Ti2TaNbN4 (Pmm2) was studied in SevenNet-0 (machine-learned potential) (remark: without LO-TO splitting), where its highest optical phonon frequency at Γ equals 602 cm-1.
Within LDA, PbSn (R3̄m) (+1.5% equibiaxial strain in (101̄0)) (remark: without LO-TO splitting) is found to have a highest optical phonon frequency at Γ of 92 cm-1.
Within PET-MAD-S 1.6 (machine-learned potential), ordered W₀.₅Mo₀.₅N (P6̄m2) (+2% (0001) biaxial strain, out-of-plane dimension fixed) (remark: without LO-TO splitting) is found to have a highest optical phonon frequency at Γ of 479 cm-1.
Within GFN1-xTB (tight binding), In₃P₂As (P3m1) (-0.75% equibiaxial strain in (0001)) (remark: without LO-TO splitting) is found to have a highest optical phonon frequency at Γ of 339 cm-1.
ordered Mg₀.₅Zn₀.₅Se (P3m1) (-1.6% equibiaxial strain in (0001)) was studied in PBEsol (remark: without LO-TO splitting), where its highest optical phonon frequency at Γ equals 298 cm-1.
InAs (-1.5% equibiaxial strain in (001)) was studied in MACE-MPA-0 (machine-learned potential) (remark: without LO-TO splitting), where its highest optical phonon frequency at Γ equals 212 cm-1. As measured, unstrained InAs (zincblende, F-43m) has a highest zone-centre phonon of 217.4 cm⁻¹ (300 K, polarized micro-Raman).
rocksalt TiC (Fm3̄m) was studied in PBE (remark: without LO-TO splitting), where its highest optical phonon frequency at Γ equals 513 cm-1.
Within PBE+D3(BJ), ZnGeN₂ (R3m) (remark: without LO-TO splitting) is found to have a highest optical phonon frequency at Γ of 761 cm-1. Experimentally, ZnGeN2 (Pna21) has a highest zone-centre phonon of 785.9 cm⁻¹ (single crystal, polarized micro-Raman).
Within Tersoff (force field), Ge3Si7 (R3m) (remark: without LO-TO splitting) is found to have a highest optical phonon frequency at Γ of 515 cm-1. In the lab, Ge3Si7 (alloy, Fd-3m) shows a highest zone-centre phonon of 499 cm⁻¹ (film, Raman).
La2RuCuSb4 (P-4m2) was studied in PET-OMat-S (machine-learned potential) (remark: without LO-TO splitting), where its highest optical phonon frequency at Γ equals 193 cm-1.
Within RPBE, B1 CsCl (remark: without LO-TO splitting) is found to have a highest optical phonon frequency at Γ of 70 cm-1. Experimentally, CsCl (Pm-3m) has a highest zone-centre phonon of 101 cm⁻¹ (film, far-infrared transmission).
ordered In₀.₅GaAl₀.₅O₃ (R3) was studied in PBE (remark: without LO-TO splitting), where its highest optical phonon frequency at Γ equals 645 cm-1.
Within rigid-ion Morse (force field), MgSnO3 (R3c) (-3% uniaxial strain along [0001], other dimensions held) (remark: without LO-TO splitting) is found to have a highest optical phonon frequency at Γ of 831 cm-1.
Within r2SCAN, Si2GeSn (Pm) (remark: without LO-TO splitting) is found to have a highest optical phonon frequency at Γ of 459 cm-1.
Within PET-MAD-S 1.6 (machine-learned potential), ordered Ge₀.₂Si₀.₈C (Imm2) (remark: without LO-TO splitting) is found to have a highest optical phonon frequency at Γ of 870 cm-1.
SnTi₂O₆ (C222) was studied in SevenNet-l3i5 (machine-learned potential) (remark: without LO-TO splitting), where its highest optical phonon frequency at Γ equals 944 cm-1.
ordered Ge₀.₂₅Si₀.₇₅ (P2₁/m) was studied in PBE (remark: without LO-TO splitting), where its highest optical phonon frequency at Γ equals 487 cm-1. Experiment gives Ge0.25Si0.75 (diamond-type random alloy, Fd-3m) a highest zone-centre phonon of 502 cm⁻¹ (film, 300 K, Raman scattering).
Hg₂PbP₂ (P4̄m2) was studied in PET-MAD-S 1.6 (machine-learned potential) (remark: without LO-TO splitting), where its highest optical phonon frequency at Γ equals 198 cm-1.
A 2D sheet of ordered AlSe₀.₅S₀.₅ was studied in PBEsol (remark: without LO-TO splitting), where its highest optical phonon frequency at Γ equals 475 cm-1.
Within PBEsol, wurtzite AlN (P63mc) (+2.4% biaxial strain in the (11-20) plane) (remark: without LO-TO splitting) is found to have a highest optical phonon frequency at Γ of 685 cm-1. In experiments on AlN (F-43m), the highest zone-centre phonon is 646 cm⁻¹ (film, infrared spectroscopic ellipsometry).
Pb2Cd4Se3Te3 (P3m1) was studied in PET-OMAD-S (machine-learned potential) (remark: without LO-TO splitting), where its highest optical phonon frequency at Γ equals 181 cm-1.
α-LiH2N (I-4) (-4.5% biaxial strain in the (110) plane, other dimensions held) was studied in r2SCAN (remark: without LO-TO splitting), where its highest optical phonon frequency at Γ equals 3531 cm-1. Experiment gives unstrained LiH2N (I-4) a highest zone-centre phonon of 3332 cm⁻¹ (asymmetric N-H stretch).
Hf₄Tl₃ (P6/mmm) was studied in PET-OMat-S (machine-learned potential) (remark: without LO-TO splitting), where its highest optical phonon frequency at Γ equals 210 cm-1.
Within PBEsol, Nb₃Zn (Pmm2) (remark: without LO-TO splitting) is found to have a highest optical phonon frequency at Γ of 214 cm-1.
Within MACE-MPA-0 (machine-learned potential), LuScAl₂O₆ (P4/mmm) (remark: without LO-TO splitting) is found to have a highest optical phonon frequency at Γ of 844 cm-1.
Within PBE+D3(BJ), LiGaBr₄ (Cmmm) (remark: without LO-TO splitting) is found to have a highest optical phonon frequency at Γ of 338 cm-1.
Within PBEsol, ordered In₀.₅Al₀.₅P₀.₅As₀.₅ (Pmm2) (-3% equibiaxial strain in (001)) (remark: without LO-TO splitting) is found to have a highest optical phonon frequency at Γ of 416 cm-1.
Within optB88-vdW, Pt₂NCl (P4̄m2) (remark: without LO-TO splitting) is found to have a highest optical phonon frequency at Γ of 686 cm-1.
Within PET-OMAD-S (machine-learned potential), VTi3Si3Ge (Pm) (remark: without LO-TO splitting) is found to have a highest optical phonon frequency at Γ of 405 cm-1.
Within PET-MAD-S 1.6 (machine-learned potential), Ba2SrPbO (P4/mmm) (remark: without LO-TO splitting) is found to have a highest optical phonon frequency at Γ of 212 cm-1.
KMgLuH6 (P3m1) was studied in PBEsol (remark: without LO-TO splitting), where its highest optical phonon frequency at Γ equals 1379 cm-1.
Within EAM (force field), Co₂PtNi (Cmmm) (remark: without LO-TO splitting) is found to have a highest optical phonon frequency at Γ of 284 cm-1.